First-principles data

Formula, Symmetry, Case, Functional, Remark, Result, experimental value
rock-salt tin monophosphide, -, -4.5% uniaxial deformation along [001], vdW-DF2, -, atomic volume 24.8 Å^3/atom, -
trigonal Mg3 O14 Pb3 Sb2 W1, "P321, trigonal", -, CHGNet 0.3.0 (machine-learned potential), -, single-crystal elastic constant C11 87.92 GPa; single-crystal elastic constant C12 56.72 GPa; single-crystal elastic constant C13 49.38 GPa; single-crystal elastic constant C33 88.96 GPa; single-crystal elastic constant C44 9.23 GPa, -
Ge1 S1 Se1, -, "freestanding sheet, constrained to the SnSSe lattice", PBE, -, average nearest-neighbour interatomic distance 2.576 Å; thickness between the outermost atoms 2.778 Å; average distance from the Ge site to its 6 nearest neighbors 2.589 Å, -
Al2PAs, P3m1, +3.6% shear strain between [0001] and [1-100], r²SCAN, -, directional harmonic mean hole mass ⟨1/mh*⟩⁻¹ 0.382 mₑ; strain-induced change in total energy 3.361 meV/atom; shear stress 1.378 GPa, -
rhombohedral Br6 Fe1 Mn1, "R3, rhombohedral", -, PET-OMat-S (machine-learned potential), doubtful: it includes the strain energy of another functional's geometry, formation energy per atom -0.69 eV per atom, -
15R-SiC, R3m, -, PBEsol, -, atomic volume 10.3 Å^3/atom, SiC (P3m1): volume = 10.34 Å³/atom (diffraction)
GaSe, -, sheet, MACE-MPA-0 (machine-learned potential), -, average in-plane Young's modulus of the sheet 63.61 N/m, -
trigonal Ge5 Sn3, "P3m1, trigonal", -, PBE, without LO-TO splitting, highest-frequency Γ mode without LO–TO splitting 259 1/cm, -